Calculated properties

BSe₂Ta₂ (space group No. 166) by r²SCAN → calculated bandgap 0.00 eV
SrAl4O7 (space group C2/c) by r²SCAN → lattice parameter a 13.06 Å, b-axis length 9.030 Å, c-axis length 5.549 Å [measured: a = 13.039, b = 9.011, c = 5.536 Å (crystal structure refinement, on the paper's own axes)]
Rb₂RuI₆ (rubidium ruthenium iodide) (space group No. 225), (111) facet, 6.4-Å-thick slab by r²SCAN (remark: doubtful) → E_vac − EF 5.47 eV
ordered In₀.₅Ga₀.₅Bi, (110) slab, ~13 Å thick, indexed on the ordered crystal's axes, outermost Bi replaced by P by r²SCAN (remark: doubtful) → D(E) averaged from about 0.2 eV below to about 0.2 eV above EF 0.394 states/eV per atom
CaIrAl₄Si₂ (calcium iridium aluminum silicide) (space group No. 123), In substitutional on Si, 1 in every 8 substituted by r²SCAN → lattice parameter a 4.154 Å, c-axis length 8.473 Å, mean distance between the dopant and its 5 nearest neighbours 2.676 Å, relative change in volume per atom 1.807 %
Al₄As₅In₂Sb (space group No. 156), Ge substitutional on Al (site 2 of 4), 1 in every 16 substituted by HSE (remark: doubtful: it includes the strain energy of another functional's geometry) → ΔE_sub 1.85 eV
intermetallic Sc₃Ir₂Co (space group No. 65) by HSE (remark: doubtful: it includes the strain energy of another functional's geometry) → ΔEf -1.01 eV/atom
intermetallic Ba₂SrIn (space group No. 82), (100) facet, 14.1-Å-thick slab by HSE → D(E) averaged from about 0.2 eV below to about 0.2 eV above EF 0.978 states/eV per atom
In₃Se₄ (indium selenide) (space group No. 166), Na substitutional on In (6-fold site), 1 in every 12 substituted by HSE06+D3(BJ) (remark: doubtful) → ΔE_sub -1.54 eV
1T-PdSe₂ (space group No. 164), freestanding sheet, 4 ML by HSEsol → E_vac − EF 5.30 eV [measured: PdSe2 (puckered pentagonal layered, Pbca): work function = 4.88 eV (film, 20 layers, Kelvin probe force microscopy)]
intermetallic ScZrGa₄ (space group No. 44) by r²SCAN → mean atomic volume 17.5 Å³ per atom
intermetallic La₂Ni₂Ga (space group No. 65), (110) facet, 11.3-Å-thick slab by LDA → D(E) averaged from about 0.2 eV below to about 0.2 eV above EF 0.769 states/eV per atom
LuBiO4 (space group C2/c) by GGA-PBEsol → calculated widest gap in the density of states around EF 3.011 eV, calculated HOMO-LUMO energy gap ΔEHL 0.503 eV
Nb₂S₅SeW (space group No. 8), freestanding sheet, 2 ML by rVV10 → cleavage energy 0.48 J m⁻²
Ga4PAsSb2 (space group Pmm2), neutral Sb vacancy, 32-atom cell, from the pure elements by GGA-PBEsol → ΔEf 1.98 eV
HfS₂Se₂Zr (space group No. 11), freestanding sheet, 4 ML by MS1 → calculated smallest valence-to-conduction band gap at the same k-point 1.012 eV
ScAgSnS₄ (scandium silver tin sulfide) (space group No. 74), Se substitutional on S (next to 1 Ag, 1 Sc and 2 Sn), 1 in every 16 substituted by HSE (remark: doubtful: it includes the strain energy of another functional's geometry) → ΔE_sub 0.12 eV
AlICl6 (space group P21), Te substituting for Cl (site 6 of 6), 1 in 24 by rVV10 → net spin magnetisation per cell 1 Bohr magnetons, largest on-site spin moment 0.447 Bohr magnetons
intermetallic Ti₅Pd (space group No. 123), (110) facet, 8.2-Å-thick slab by HSE12s → calculated bandgap 0.00 eV
intermetallic TaIr₅Al₄ (space group No. 123), Ti substitutional on Ta, 1 in every 4 substituted by r2SCAN+D3(BJ) (remark: doubtful) → D(E) averaged from about 0.4 eV below to about 0.4 eV above EF 0.206 states/eV per atom
intermetallic LaSc₂Ni (space group No. 123), Co substitutional on Ni, 1 in every 8 substituted by GGA-PBEsol → D(E) averaged from about 0.4 eV below to about 0.4 eV above EF 1.126 states/eV per atom
Co3PtPd2, (100) film, about 11 Å thick (on the ordered crystal's own axes), with Cu for the outermost Pd by HSE → calculated bandgap 0.00 eV
Cs₂MoF₅ (cesium molybdenum fluoride) (space group No. 123) by r²SCAN → largest on-site spin moment 2.535 Bohr magnetons
Cs₃K₂RbS₆ (cesium potassium rubidium sulfide) (space group No. 44) by MACE-MPA-0 (machine-learned potential) (remark: doubtful: it relaxed to a cell whose proportions differ from the given one's by over 8%) → ΔEf -0.93 eV/atom
CaPuO₄ (calcium plutonium oxide) (space group No. 166), (112̄0) facet, 7.7-Å-thick slab by r²SCAN (remark: doubtful: it includes the strain energy of another functional's geometry) → surface energy 0.78 J m⁻²
SrCaAg (space group C2/m), (110) surface, 12.1 Å film by GGA-PBEsol → average nearest-neighbor distance 3.062 Å, film thickness t from the outermost nuclear positions 11.11 Å, minimum nearest-neighbour distance 2.903 Å
intermetallic SrRhZnIn (space group No. 160), Au substitutional on Rh, 1 in every 8 substituted by r2SCAN+SOC → D(E) averaged from about 0.4 eV below to about 0.4 eV above EF 0.528 states/eV per atom
intermetallic V₂Co₂PtNi₃ (space group No. 107) by GGA-PBEsol → magnetization M 0.60 μB/atom
AgSn₅Sb₄ (silver tin antimonide) (space group No. 139), (100) facet, 9.0-Å-thick slab by r²SCAN → E_vac − EF 4.45 eV
UFe₂Si₂ (uranium iron silicide) (space group No. 139), (100) facet, 3.9-Å-thick slab by r²SCAN (remark: doubtful) → magnetization M 0.15 μB/atom
GeSe₃Sr (space group No. 12) by r2SCAN+D3(BJ) → CBM effective mass 0.26 mₑ
intermetallic NbMoCuAl₃ (space group No. 186) by r²SCAN → calculated bandgap 0.00 eV